TiVCo4Sn2 (P4/mmm, no. 123) was studied in r²SCAN+rVV10, where its average DOS within approximately ±0.4 eV of the Fermi level equals 0.352 states/eV per atom, its spin polarisation in the vicinity of the Fermi level equals 96.08 % and its largest atomic spin magnetic moment equals 1.204 μB. Sr3ZrTi2O9 (P-3m1) was studied in MACE-MPA-0+D3(BJ) (machine-learned potential), where its elastic constant C44 equals 108.8 GPa, its highest zone-center phonon frequency of the computed cell equals 842.8 1/cm, its Voigt-Reuss-Hill Poisson ratio ν_VRH equals 0.253, its longitudinal sound speed in the polycrystalline material equals 7.695 km s⁻¹, its transverse acoustic velocity vT in polycrystalline form equals 4.427 km s⁻¹ and its Debye temperature derived from elastic moduli equals 625.5 K. Al on the Cd site (AlCd) in zinc-blende cadmium(II) telluride (F-43m, no. 216) (1/16 substitution) was studied in SevenNet-l3i5 (machine-learned potential), where its substitutional energy equals 0.11 eV. Within PBE+D3(BJ), a nanosheet of ordered GaTe0.5Se0.5 (R3m, no. 160) (1 monolayer) is found to have an E_f of -0.34 eV per atom. Within PBEsol, the (11-20) surface plane of In2GaAl2As5 (R3m, no. 160) (4.1 Å thin film) is found to have a CBM depth below vacuum of 3.72 eV. orthorhombic dicalcium germanide was studied in rSCAN, where its theoretical largest energy gap near the Fermi level equals 0.539 eV and its theoretical energy gap between occupied and unoccupied states equals 0.539 eV. The (010) surface plane of hafnium(IV) silicate (HfSiO4) (Cmmm, no. 65) (6.5 Å thin film) was studied in PBEsol, where its ionization energy equals 7.34 eV. The neutral Cl self-interstitial (Cl_{i}) in Ca3AsCl3 (Pm-3m, no. 221) (28-atom simulation cell, with respect to the elemental phases) was studied in AM05 (remark: doubtful: it includes the strain energy of another functional's geometry), where its E_f equals -0.17 eV. The (11-20) surface plane of CuPt-ordered GaP0.5As0.5 (4.0 Å thin film) was studied in HSE06@PBE, where its ionization energy equals 5.83 eV. C on the N site (CN) in Ga2NP (P3m1, no. 156) (1/9 substitution) was studied in PBE, where its unit-cell edge length a equals 3.531 Å, its unit-cell parameter c equals 5.957 Å, its ⟨d⟩ from the doped site to its 4 NNs equals 2.046 Å and its lattice volume change on a per-atom basis equals -0.340 %. Ga substituting for Si (site 2 of 4) in Si (I-43m) (1 in 46) was studied in PBE, where its total magnetization of the cell equals 0.999 μB and its largest atomic spin magnetic moment equals 0.088 μB. The (110) surface plane of ordered Si0.5Sn0.25Ge0.25 (P4/mmm, no. 123) (10.9 Å thin film) was studied in r2SCAN (remark: doubtful: it includes the strain energy of another functional's geometry), where its surface energy γ equals 0.44 J/m². Cl on the S site (ClS) in ordered LaSe0.75S0.25 (Pm-3m, no. 221) (1/4 substitution) was studied in PBE, where its substitutional energy equals 0.90 eV. Within PBE+D3(BJ)+SOC, a nanosheet of copper monoiodide (CuI) (P3m1, no. 156) (1 monolayer) is found to have an ionization energy of 4.40 eV. Measurements on CuI (F-43m) find an ionisation energy of 6 eV (photoemission threshold). Within PBEsol, the (0001) surface plane of C40 vanadium disilicide (P6422, no. 181) (12.6 Å thin film) is found to have a net magnetic moment μ of 0.15 μB/atom. The (11-20) surface of InGaAs2 (P3m1) (8.3 Å film) was studied in PBEsol, where its ionization energy equals 5.16 eV. Within r2SCAN, Sb on the Si site (SbSi) in Si2CO6 (C2, no. 5) (dopant: Sb, 12.5%) is found to have a total magnetization of the cell of 1 μB and a largest atomic spin magnetic moment of 0.180 μB. The (11-20) surface plane of bismuth antimonide (BiSb) (R3m, no. 160) (8.8 Å thin film) was studied in TPSS, where its CBM depth below vacuum equals 4.14 eV. Within PBE+D3(BJ), a nanosheet of WSSe (P-3m1, no. 164) (5L) (remark: doubtful) is found to have a CBM depth below vacuum of 3.62 eV. Within r2SCAN, O'3-sodium nickel dioxide (C2/m, no. 12) is found to have a unit-cell edge length a of 5.324 Å, a b lattice parameter of 2.829 Å, a unit-cell parameter c of 5.537 Å, a density of 4.843 g/cm³, a mean NN distance of 2.001 Å and an angle β between the conventional lattice vectors a and c of 110.8 degrees. When it is measured, a = 5.319, b = 2.845, c = 5.583 Å (Rietveld refinement of powder X-ray and neutron diffraction, on the paper's own axes) and the density is 4.72 g/cm³ (monoclinic low-temperature form). Within PBE, the (010) surface plane of Ta2WCN2 (Amm2, no. 38) (4.6 Å thin film) is found to have a surface energy γ of 3.24 J/m². The (001) surface plane of Ta2NbGe6 (C222, no. 21) (20.5 Å thin film) was studied in PBE, where its mean NN distance equals 2.640 Å, its separation of the film's two opposite outermost atomic planes equals 18.63 Å and its minimum atomic pair distance r_min equals 2.566 Å. Within LDA, the (11-20) surface plane of Ga3AlP2As2 (R3m, no. 160) (3.9 Å thin film) (remark: doubtful: it includes the strain energy of another functional's geometry) is found to have a surface energy γ of 0.74 J/m². Within SCAN, neutral antisite Te on the Pb sublattice (TePb) in a sheet of PbSiCTe (36-atom simulation cell, with respect to the elemental phases) (remark: doubtful: it includes the strain energy of another functional's geometry) is found to have an E_f of 0.05 eV. The neutral Cu interstitial (Cu_{i}) in ordered Si0.75Ge0.25 (P-4m2, no. 115) (in the silicon-rich limit, using a cell of 32 atoms) was studied in r2SCAN, where its E_f equals 1.85 eV. As on the Te site (AsTe) (site 5 of 6) in a sheet of InSb3Te6 (1/12 substitution) was studied in LDA (remark: doubtful), where its work function Φ equals 5.10 eV. Al3B3N3SbP2 (P-62m, no. 189) was studied in vdW-DF-cx, where its theoretical bandgap energy equals 0.00 eV. The (101) surface plane of copper monoxide (CuO) (P42/mmc, no. 131) (5.1 Å thin film) was studied in PBEsol, where its surface energy γ equals 0.63 J/m². Within LDA, Cu on the Co site (CuCo) (6-fold site) in nonacobalt octasulfide (Co9S8) (I4/mmm, no. 139) (1/18 substitution) is found to have an average DOS within approximately ±0.4 eV of the Fermi level of 0.517 states/eV per atom. The (010) surface plane of ordered SnS0.5Te0.5 (Cm, no. 8) (4.3 Å thin film) was studied in HSE06, where its theoretical smallest valence-to-conduction band gap at the same k-point equals 1.845 eV. α-zinc(II) chloride was studied in PET-OMat-S (machine-learned potential), where its volume equals 29.0 A^3/atom. When ZnCl2 (P21/c) is measured, the volume is 25.33 Å³/atom (diffraction). Cs3SbAsI9 (P3m1, no. 156) was studied in PBE, where its E_f equals -1.01 eV per atom.